| crystal | space group | system | method | remark | result | lab value |
|---|---|---|---|---|---|---|
| Ba2HfTaO6 | P4/mmm, No. 123 | - | PBE | - | average DOS within approximately ±0.2 eV of the Fermi level 0.199 states/eV per atom | - |
| palladium silicide (Pd2Si) | P-62m, No. 189 | - | PBEsol | - | average DOS within approximately ±0.2 eV of the Fermi level 0.205 states/eV per atom | - |
| TaWSe4 | P-6m2, No. 187 | +1.5% uniaxial strain along [11-20] | PBE+D3(BJ) | - | average DOS within approximately ±0.2 eV of the Fermi level 0.418 states/eV per atom; strain-induced change in total energy 2.075 meV atom⁻¹; uniaxial stress (tension positive) 2.280 GPa | - |
| HfN | P63/mmc | - | PBEsol | - | average DOS within approximately ±0.2 eV of the Fermi level 0.254 states/eV per atom | - |
| dinickel germanide (Ni2Ge) | P6_3/mmc, No. 194 | - | LDA | - | average DOS within approximately ±0.2 eV of the Fermi level 0.634 states/eV per atom | - |
| Ti4IrCu3 | P4/mmm, No. 123 | - | PBEsol | - | average DOS within approximately ±0.2 eV of the Fermi level 1.168 states/eV per atom | - |
| α-tin | - | - | r2SCAN | - | average DOS within approximately ±0.2 eV of the Fermi level 0.030 states/eV per atom; polycrystalline shear modulus in the Voigt-Reuss-Hill approximation 25.27 GPa; polycrystalline Young's modulus (Hill) 63.33 GPa; elastic modulus C11 66.56 GPa; elastic modulus C12 30.87 GPa; elastic modulus C44 31.90 GPa | C11 69 GPa (inelastic neutron scattering), C12 29.3 GPa (gray tin), C44 36.2 GPa (gray tin); Sn (I41/amd): Young's modulus 44.3 GPa (298 K, commercially pure); Sn (tetragonal, I41/amd): shear modulus 18.4 GPa |
| ordered Ta0.75Nb0.25Ru | I4/mmm, No. 139 | at 16 GPa | PBE | - | average DOS within approximately ±0.2 eV of the Fermi level 0.843 states/eV per atom | - |
| Ba2GaSbO6 | P4/mmm, No. 123 | on the lattice of Ba2InSbO6 | r2SCAN | doubtful | average DOS within approximately ±0.2 eV of the Fermi level 0.011 states/eV per atom | - |
| orthorhombic NiGe | Pnma | - | PBE | - | average DOS within approximately ±0.2 eV of the Fermi level 0.303 states/eV per atom | - |
| HfNb2N3 | I4/mmm, No. 139 | -1% uniaxial strain along [001] | PBEsol | - | average DOS within approximately ±0.2 eV of the Fermi level 0.367 states/eV per atom; strain-induced change in total energy 2.079 meV atom⁻¹; uniaxial stress (tension positive) -5.876 GPa | - |
| sodium titanium disulfide (NaTiS2) | R-3m, No. 166 | - | r2SCAN | - | average DOS within approximately ±0.2 eV of the Fermi level 0.566 states/eV per atom; avg. Fermi velocity vF 3.392 10⁵ m/s | - |